Calculated properties

Measurements on In0.5Ga0.5N (alloy, wurtzite, P63mc) find a band gap of 1.75 eV (film, 295 K, optical absorption). vdW-DF2 predicts that InGaN2 (space group Cm) has a calculated minimum direct band gap of 0.581 eV. DFT (PBE) predicts that a neutral Se vacancy (V_Se) (site 2 of 2) in Cd6TeS3Se2 (space group Cm) (36 atoms per supercell) has a calculated largest energy gap near the Fermi level of 0.960 eV and a calculated electronic gap between occupied and empty levels of 0.960 eV. DFT (PBEsol) predicts that a thin (10-11)-oriented layer of ThCu2 intermetallic (≈10 Å thick, Cu → Zn substitution at the outermost Cu sites) has a N(E) within ~0.2 eV of EF of 0.774 states/eV per atom. DFT-LDA gives the (010) surface of CaBi2 (space group Cmcm) (8.4 Å film) (remark: doubtful) a N(E) within ~0.2 eV of EF of 0.288 states/eV per atom. DFT (PBEsol) gives Ni2GeSi (space group P2_1/m) a lowest zone-centre optic mode frequency (negative when imaginary) of 126.9 cm⁻¹. In experiments on SiO2 (amorphous), the electron affinity is 0.9 eV (298 K). DFT-LDA predicts that α-cristobalite silicon dioxide(1 1 0) (space group P4_12_12) (10.5 Å thick) has a conduction band minimum below the vacuum level of 4.04 eV. r2SCAN meta-GGA gives neutral antisite Ge on the Pd sublattice (Ge_Pd) (site 5 of 5) in PtPd5GeSi2 (space group P1) (27 atoms per supercell) a N(E) within ~0.4 eV of EF of 0.242 states/eV per atom. r2SCAN meta-GGA gives a vanadium atom occupying a Ti lattice site (site 1 of 2) in hafnium titanium oxide (HfTi3O8) (space group C222) (1 of 9 replaced) a net spin magnetic moment per cell of 1 μB and a largest atomic spin magnetic moment of 0.776 μB. DFT (PBEsol) predicts that Au10SbAs (space group R32) has an E_form of 0.06 eV/atom. PET-OMat-S (machine-learned potential) gives HfTiGe2Si2 (space group C2) (remark: without LO-TO splitting) a maximum zone-center phonon frequency (no LO-TO splitting) of 347 cm⁻¹. DFT (PBE) gives the (1 1 0) surface of RuCoAl2 intermetallic (space group P4/mmm) (10.3 Å thick) a work function of 4.79 eV. PBE+D3(BJ) predicts that a sheet of Sn3Se2S4 (space group P-1) (1 layer) has a calculated VBM–CBM gap of 1.27 eV. Experiment gives AlN (P63mc) a longitudinal speed of sound of 10.72 km/s (ceramic, hot pressed, 1% porosity). Experiment gives AlN (wurtzite, P63mc) a transverse speed of sound of 6333 m/s and a Debye temperature of 1150 K. r2SCAN meta-GGA predicts that 3C-aluminum nitride has a longitudinal sound velocity vl (polycrystalline) of 10.88 km s⁻¹, an aggregate shear-wave velocity VS of 6.366 km s⁻¹ and a θD^el of 961.9 K. r2SCAN meta-GGA gives the (11-20) surface of α-LiAlO2 (space group R-3m) (5.7 Å film) a conduction band minimum below the vacuum level of 2.11 eV. DFT-LDA gives rutile-type ruthenium(IV) oxide(1 0 0) (11.2 Å thick) (remark: doubtful: it includes the strain energy of another functional's geometry) a specific surface energy of 2.00 J m-2. HSE06@PBE gives Mg2PBr(11-20) (space group R3m) (12.7 Å thick) an IP of 5.60 eV.